{"formula": "Cd2Hg2SSeTe2", "sg": "Cmm2", "xc": "optB88-vdW", "remark": "without LO-TO splitting", "highest-frequency Γ mode without LO–TO splitting [cm-1]": 234}
{"formula": "Ba3PtO4", "sg": "I4/mmm", "case": "+1% equibiaxial strain in (001), other strain components zero", "xc": "DFT (r2SCAN)", "remark": "without LO-TO splitting", "highest-frequency Γ mode without LO–TO splitting [cm-1]": 599}
{"formula": "Mg2Zn6S5Se3", "sg": "P3m1", "xc": "DFT (r2SCAN)", "remark": "without LO-TO splitting", "highest-frequency Γ mode without LO–TO splitting [cm-1]": 375}
{"formula": "CeCuGe", "sg": "P63/mmc", "case": "+0.8% (0001) biaxial strain", "xc": "PET-OMat-S (machine-learned potential)", "remark": "without LO-TO splitting", "highest-frequency Γ mode without LO–TO splitting [cm-1]": 217}
{"formula": "GeSnS3Te", "sg": "P3m1", "case": "-1% (0001) biaxial strain", "xc": "rVV10", "remark": "without LO-TO splitting", "highest-frequency Γ mode without LO–TO splitting [cm-1]": 322}
{"formula": "Na4GaBr5", "sg": "I4/m", "xc": "DFT-PBEsol", "remark": "without LO-TO splitting", "highest-frequency Γ mode without LO–TO splitting [cm-1]": 160}
{"formula": "Mg2Zn2S3Te", "sg": "R3m", "xc": "SevenNet-l3i5 (machine-learned potential)", "remark": "without LO-TO splitting", "highest-frequency Γ mode without LO–TO splitting [cm-1]": 353}
{"formula": "cubic perovskite BaMoO3", "sg": "Pm-3m", "case": "[001] axis strained uniaxially by +1%", "xc": "hybrid DFT (HSE06)", "remark": "without LO-TO splitting", "highest-frequency Γ mode without LO–TO splitting [cm-1]": 550}
{"formula": "NbVInC", "sg": "P-3m1", "xc": "PET-OMAD-S (machine-learned potential)", "remark": "without LO-TO splitting", "highest-frequency Γ mode without LO–TO splitting [cm-1]": 692}
{"formula": "Li2Ba2SbBi", "sg": "P-6m2", "xc": "optB88-vdW", "remark": "without LO-TO splitting", "highest-frequency Γ mode without LO–TO splitting [cm-1]": 319}
{"formula": "CdZn2In2O6", "sg": "R3m", "case": "under 2.5 GPa", "xc": "DFT-PBEsol", "remark": "without LO-TO splitting", "highest-frequency Γ mode without LO–TO splitting [cm-1]": 680}
{"formula": "HfIr3", "sg": "Pm-3m", "case": "+1.5% shear strain between [001] and [110]", "xc": "DFT-PBEsol", "remark": "without LO-TO splitting", "highest-frequency Γ mode without LO–TO splitting [cm-1]": 180}
{"formula": "CaMnTe2O8", "sg": "C2/m", "xc": "DFT-PBEsol", "remark": "doubtful: the cells may differ in a second way, such as a distortion that only some of them made, so their differences needn't come from the stated change; without LO-TO splitting", "highest-frequency Γ mode without LO–TO splitting [cm-1]": 801}
{"formula": "CdAs2", "sg": "I4122", "case": "uniaxially strained by +1.6% along [001], zero transverse strain", "xc": "PET-OMAD-S (machine-learned potential)", "remark": "without LO-TO splitting", "highest-frequency Γ mode without LO–TO splitting [cm-1]": 244}
{"formula": "FeCo3Cu2", "sg": "P2/m", "xc": "DFT-PBEsol", "remark": "without LO-TO splitting", "highest-frequency Γ mode without LO–TO splitting [cm-1]": 291}
{"formula": "RbBrF6", "sg": "R-3m", "case": "+3% equibiaxial strain in (10-10), other strain components zero", "xc": "WC", "remark": "without LO-TO splitting", "highest-frequency Γ mode without LO–TO splitting [cm-1]": 531, "measured": "unstrained RbBrF6 (R-3): highest zone-centre phonon 564 cm⁻¹ (powder, Raman spectroscopy at room temperature)"}
{"formula": "BaVN3", "sg": "Cmcm", "xc": "PET-MAD-S 1.6 (machine-learned potential)", "remark": "without LO-TO splitting", "highest-frequency Γ mode without LO–TO splitting [cm-1]": 1166}
{"formula": "CsPbInCl6", "sg": "P312", "case": "uniaxially strained by -2.4% along [11-20], zero transverse strain", "xc": "hybrid DFT (HSE06)", "remark": "without LO-TO splitting", "highest-frequency Γ mode without LO–TO splitting [cm-1]": 265}
{"formula": "Hf4In2CO", "sg": "P-3m1", "xc": "PET-OMat-S (machine-learned potential)", "remark": "without LO-TO splitting", "highest-frequency Γ mode without LO–TO splitting [cm-1]": 606}
{"formula": "Rb2AuH5", "sg": "I4mm", "case": "+3.6% (001) biaxial strain", "xc": "PBEsol+D3(BJ)", "remark": "without LO-TO splitting", "highest-frequency Γ mode without LO–TO splitting [cm-1]": 2026}
{"formula": "CrPt4", "sg": "I4/m", "xc": "SevenNet-l3i5 (machine-learned potential)", "remark": "not the ground state; without LO-TO splitting", "highest-frequency Γ mode without LO–TO splitting [cm-1]": 195}
{"formula": "SrCd2N2", "sg": "P-3m1", "xc": "DFT-PBEsol", "remark": "without LO-TO splitting", "highest-frequency Γ mode without LO–TO splitting [cm-1]": 357}
{"formula": "LaPd2Ag3", "sg": "P6/mmm", "xc": "DFT-PBEsol", "remark": "without LO-TO splitting", "highest-frequency Γ mode without LO–TO splitting [cm-1]": 253}
{"formula": "LiK2BiCl6", "sg": "R3", "case": "on the lattice of LiAg2BiCl6", "xc": "DFT (r2SCAN)", "remark": "without LO-TO splitting", "highest-frequency Γ mode without LO–TO splitting [cm-1]": 318}